Calculated properties

PBEsol+SOC predicts that PtCu3Al6 intermetallic (P3m1) (biaxially strained by +2.4% in the (0001) plane) has a N(E) within ~0.2 eV of EF of 0.277 states/eV per atom.
HSE06 predicts that HfSiC2 (R3m) (+2.25% uniaxial strain along [0001]) has a calculated electronic band gap of 1.2 eV.
r2SCAN gives Ca2RuCoSn4 (Amm2) (+1% biaxial strain in the (001) plane) a distance from ruthenium to the furthest atom in its first coordination sphere of 3.253 angstrom and a perpendicular strain ε⊥ along the (001) normal of -0.716 %.
PBEsol predicts that hexagonal Pd2Ge has a bulk modulus of 181 GPa.
PBEsol gives Ca3CdO4 (calcium cadmium oxide) (Pmmm) a CBM effective mass of 0.34 m_e.
BLYP predicts that Hf7W6O30 (hafnium tungsten oxide) (P3) has a N(E) within ~0.4 eV of EF of 0.187 states/eV per atom.
r2SCAN predicts that KLaBr4 (P4/mmm) has a bulk modulus of 26 GPa.
r2SCAN gives NaScRuH6 (sodium scandium ruthenium hydride) (F-43m) (in the unit cell of NaLaRuH6) (remark: doubtful) a hole eff. mass (directional harmonic avg.) of 8.783 m_e.
LDA gives VScO3 (vanadium scandium oxide) (P63/mmc) (remark: doubtful: it includes the strain energy of another functional's geometry) a formation enthalpy of -2.9 eV/atom.
SevenNet-0 (machine-learned potential) predicts that Mn5ZnGa4 (P4/mmm) has a formation enthalpy of -0.1 eV/atom.
vdW-DF-C09 gives CsYHgSe3 (Cmcm) (-0.75% uniaxial strain along [010]) a CBM effective mass of 0.22 m_e.
PBEsol predicts that Ag2CdSiSe3Te (Cm) (remark: doubtful: the gap is so narrow that the bands may be inverted) has a CBM effective mass of 0.06 m_e.
Experiment gives CuCrO2 (R-3m) an ordered moment of 2.8 μB (for Cr, give or take 0.2, the largest moment of an elliptical helix, at 5 K, by neutron diffraction, on a single crystal). r2SCAN predicts that 2H delafossite CuCrO2 (biaxially strained by +1.5% in the (0001) plane) has a largest local magnetic moment (spin contribution) of 2.756 μB.
HSE06+D3 predicts that SO2 (P21) (at 0.5 GPa) has a distance from oxygen to the furthest atom in its first coordination sphere of 1.424 angstrom and a ΔV/V0 of -6.821 %.
r2SCAN+D3(BJ) gives C3H9BrSn (P21/m) a calculated electronic band gap of 4.9 eV.
PBEsol gives YZrPt2 intermetallic (P4/mmm) an elastic Debye temperature θD of 216.0 K.
PBEsol predicts that Fe4AuGeC2 (P-6m2) has a N(E) within ~0.2 eV of EF of 0.777 states/eV per atom, a spin polarization P close to the Fermi level of -58.41 %, a Hill shear modulus of 60.85 GPa, a Hill-averaged Young's modulus of 166.8 GPa, a second-order elastic constant C11 of 309.3 GPa and a second-order elastic constant C12 of 174.7 GPa.
HSE06 gives Pt2CoPdNi4Si4 (Pmm2) (remark: doubtful: it includes the strain energy of another functional's geometry) an energy relative to the I4mm ordering of -10.95 meV atom⁻¹.
Experimentally, unstrained CsPbBr3 (Pnma) has a hole mass of 0.24 m_e (single crystal, angle-resolved photoelectron spectroscopy). r2SCAN+D3(BJ) predicts that beta-CsPbBr3 (uniaxial [001] strain of -3%) has a hole eff. mass (directional harmonic avg.) of 0.209 m_e.
vdW-DF-cx gives Ca3RuFe2O9 (P4/mmm) (on the lattice of Sr3RuFe2O9) a net magnetic moment μ of 0.5 μB/atom.
r2SCAN gives Ca2Co2CuO5 (calcium cobalt copper oxide) (Amm2) (biaxially strained by +1% in the (001) plane) a largest local magnetic moment (spin contribution) of 2.329 μB, an E_strain of 1.360 meV atom⁻¹ and an average in-plane stress (tensile positive) of 2.084 GPa.
HSE06 predicts that AlNiO3 (aluminum nickel oxide) (R3c) (in the unit cell of TiNiO3) has a net magnetic moment μ of 0.2 μB/atom.
r2SCAN predicts that GeSc2HfO6 (P-6m2) has a cell volume per atom of 13 Å³/atom.
rVV10 gives XeC2O4F2 (C2/m) an a-axis lattice constant of 6.257 angstrom, a lattice constant b of 10.04 angstrom, a unit-cell parameter c of 4.815 angstrom, a density ρ of 2.827 g/cm^3, an average nearest-neighbor distance of 1.468 angstrom and a conventional unit-cell parameter β of 91.79 deg.
PBEsol predicts that ordered Cs0.5Na0.5Te0.5Se0.5 (P3m1) has a formation enthalpy of -0.8 eV/atom.
r2SCAN gives CrRu2Rh6 intermetallic (C2/m) (+2.4% (001) biaxial strain, out-of-plane dimension fixed) an average nearest-neighbor distance of 2.625 angstrom, a smallest first-neighbour distance of rhodium of 2.598 angstrom and a distance from rhodium to the furthest atom in its first coordination sphere of 2.956 angstrom.
PBEsol predicts that HfZr2S6 (hafnium zirconium sulfide) (C2/m) (remark: doubtful: it includes the strain energy of another functional's geometry) has a formation enthalpy of -1.6 eV/atom.
HSE06 gives ordered Sn0.25Si0.75Pb2 (P3m1) a N(E) within ~0.4 eV of EF of 0.413 states/eV per atom.
MACE-MPA-0 (machine-learned potential) predicts that PtRh3Al4 intermetallic (Im-3m) (in the unit cell of PtNi3Al4) has a Hill shear modulus of 103.8 GPa, a Hill-averaged Young's modulus of 278.1 GPa, a second-order elastic constant C11 of 380.9 GPa, a second-order elastic constant C12 of 244.4 GPa, a second-order elastic constant C44 of 137.4 GPa and a Poisson's ratio (Hill) of 0.340.
PBEsol gives LaCuSn2 (Cmcm) a N(E) within ~0.2 eV of EF of 0.275 states/eV per atom.
revTPSS predicts that Ir21B6Sn2 (Fm-3m) (at 20 GPa) has a N(E) within ~0.4 eV of EF of 0.611 states/eV per atom.
HSE06 gives La4Tl3 (R-3) a N(E) within ~0.4 eV of EF of 0.870 states/eV per atom.